Calculated properties

Mo3VSe8 in No. 25, neutral molybdenum vacancy (site 3 of 3), 24 atoms/cell by DFT-LDA → density of states N(E) averaged over approximately EF ± 0.4 eV 0.653 states/eV per atom
Pt2SSe2Te in No. 8 by r²SCAN+rVV10 → density of states N(E) averaged over approximately EF ± 0.4 eV 0.198 states/eV per atom
YZr2Co9 in No. 160 by r2SCAN meta-GGA → density of states N(E) averaged over approximately EF ± 0.4 eV 0.993 states/eV per atom, spin polarization near the Fermi level -49.03 %, largest local spin magnetic moment μ_spin 1.664 μ_B
BaCa3Sr2Fe2O12 in No. 81 by r2SCAN meta-GGA (remark: doubtful) → density of states N(E) averaged over approximately EF ± 0.4 eV 0.242 states/eV per atom, spin polarization near the Fermi level -83.94 %
Nb3Cu in P4/nmm, neutral Nb vacancy (next to 5 Cu and 4 Nb), 32-atom cell by r²SCAN+rVV10 → density of states N(E) averaged over approximately EF ± 0.4 eV 0.915 states/eV per atom
PtZn7 in No. 225, neutral carbon interstitial, 32 atoms/cell by r²SCAN+rVV10 → density of states N(E) averaged over approximately EF ± 0.4 eV 0.266 states/eV per atom
FeRu3P4 in No. 5 by r2SCAN meta-GGA → density of states N(E) averaged over approximately EF ± 0.4 eV 0.423 states/eV per atom, polycrystalline shear modulus in the Voigt-Reuss-Hill approximation 49.63 GPa, polycrystalline Young's modulus (Hill) 137.6 GPa, frequency of the highest optical mode at Γ in the computed cell 426.4 cm⁻¹, isotropic Poisson ratio (VRH) 0.386, longitudinal wave velocity of the polycrystalline aggregate 5.924 km s⁻¹
La3GaO in No. 221, boron at the oxygen position, 1 out of 8 by DFT (PBEsol) → density of states N(E) averaged over approximately EF ± 0.4 eV 0.684 states/eV per atom
Pu4S3OF4 in No. 121 by DFT (PBEsol) (remark: doubtful) → density of states N(E) averaged over approximately EF ± 0.4 eV 1.698 states/eV per atom, spin polarization near the Fermi level 100 %
ZrCuGa in No. 216, hafnium at the zirconium position, 1 out of 8 by r2SCAN meta-GGA → density of states N(E) averaged over approximately EF ± 0.4 eV 0.199 states/eV per atom
Ti3HfCN3 in No. 38, neutral carbon vacancy, 32 atoms/cell by HSE06 hybrid DFT → density of states N(E) averaged over approximately EF ± 0.4 eV 0.306 states/eV per atom
TiZnGa in No. 187, neutral gallium on the zinc site, 36 atoms/cell by DFT (PBEsol) → density of states N(E) averaged over approximately EF ± 0.4 eV 0.481 states/eV per atom
Sc3Pd2Ni in No. 123 by HSE06 hybrid DFT → density of states N(E) averaged over approximately EF ± 0.4 eV 0.515 states/eV per atom
V3Al2C in No. 213, cadmium at the aluminum position, 1 out of 8 by r2SCAN meta-GGA → density of states N(E) averaged over approximately EF ± 0.4 eV 0.484 states/eV per atom
PtNb2S4Se2 in No. 12, neutral sulfur vacancy (next to 3 Nb), 27 atoms/cell by rVV10 → density of states N(E) averaged over approximately EF ± 0.4 eV 0.296 states/eV per atom
BaPtPdIn2 in No. 129, neutral indium vacancy (4-fold site), 30 atoms/cell by HSE06 hybrid DFT → density of states N(E) averaged over approximately EF ± 0.4 eV 0.437 states/eV per atom
Ru3Co2Al5 in No. 10 by WC → density of states N(E) averaged over approximately EF ± 0.4 eV 0.702 states/eV per atom
Pd5AgSi in No. 123, magnesium at the silver position, 1 out of 4 by r²SCAN+SOC → density of states N(E) averaged over approximately EF ± 0.4 eV 0.468 states/eV per atom
Ba2IrO4 in No. 139, selenium at the oxygen position (next to 1 Ir), 1 out of 20 by DFT (PBEsol) → density of states N(E) averaged over approximately EF ± 0.4 eV 0.478 states/eV per atom
YZrCu4Si4 in No. 123, iron at the copper position, x_Fe = 12.5% by HSE12s → density of states N(E) averaged over approximately EF ± 0.4 eV 0.200 states/eV per atom, spin polarization near the Fermi level -13.78 %, largest local spin magnetic moment μ_spin 2.572 μ_B
RhPtGa4 in No. 123 by optB88-vdW → density of states N(E) averaged over approximately EF ± 0.4 eV 0.451 states/eV per atom
Hf3Pd2Al7 in No. 12, neutral hafnium vacancy (16-fold site), 36 atoms/cell by DFT (PBEsol) (remark: doubtful: it relaxed to a cell whose proportions differ from the given one's by over 8%) → density of states N(E) averaged over approximately EF ± 0.4 eV 0.331 states/eV per atom
NpPt3 in P63/mmc, neutral Np vacancy (site 1 of 2), 32-atom cell by PBEsol+D3(BJ)-ATM → density of states N(E) averaged over approximately EF ± 0.4 eV 1.896 states/eV per atom, spin polarization near the Fermi level 83.63 %, net magnetic moment of the simulation cell (spin only) 19.23 μ_B, largest local spin magnetic moment μ_spin 2.921 μ_B
Ca3Ir4Si4 in I-42m, Cu substituting for Ir, 1 in 12 by r2SCAN meta-GGA → density of states N(E) averaged over approximately EF ± 0.4 eV 0.319 states/eV per atom
CaIrB in No. 12, tantalum at the calcium position, 1 out of 12 by r2SCAN meta-GGA → density of states N(E) averaged over approximately EF ± 0.4 eV 0.304 states/eV per atom
β′-TiCu4 by r2SCAN meta-GGA → density of states N(E) averaged over approximately EF ± 0.4 eV 0.534 states/eV per atom
Y6As3TeS2 in C2/m, neutral Y vacancy (next to 3 As, 1 S and 2 Te), 36-atom cell by HSE06 hybrid DFT → density of states N(E) averaged over approximately EF ± 0.4 eV 0.246 states/eV per atom
Zn2Cr3O8 in No. 12 by DFT (PBEsol) → density of states N(E) averaged over approximately EF ± 0.4 eV 0.492 states/eV per atom, spin polarization near the Fermi level 99.99 %, largest local spin magnetic moment μ_spin 1.861 μ_B
NbRh3 in No. 221, aluminum at the rhodium position, x_Al = 16.7% by DFT (PBEsol) → density of states N(E) averaged over approximately EF ± 0.4 eV 0.645 states/eV per atom
Hf4RhCu in No. 123 by HSEsol → density of states N(E) averaged over approximately EF ± 0.4 eV 0.494 states/eV per atom
L21 Co2FeAl by r2SCAN meta-GGA → density of states N(E) averaged over approximately EF ± 0.4 eV 0.371 states/eV per atom, spin polarization near the Fermi level 1.52 %, largest local spin magnetic moment μ_spin 2.945 μ_B [measured: CoFe0.5Al0.5 (Pm-3m): ordered moment = 2.68 μB (film, 10 nm, for Fe, 300 K, XMCD sum rules)]
Sr3Rh2Zn in No. 167 by HSEsol (remark: doubtful: the average over energy may be far from the value at the Fermi level itself, and can even change the other way) → density of states N(E) averaged over approximately EF ± 0.4 eV 0.356 states/eV per atom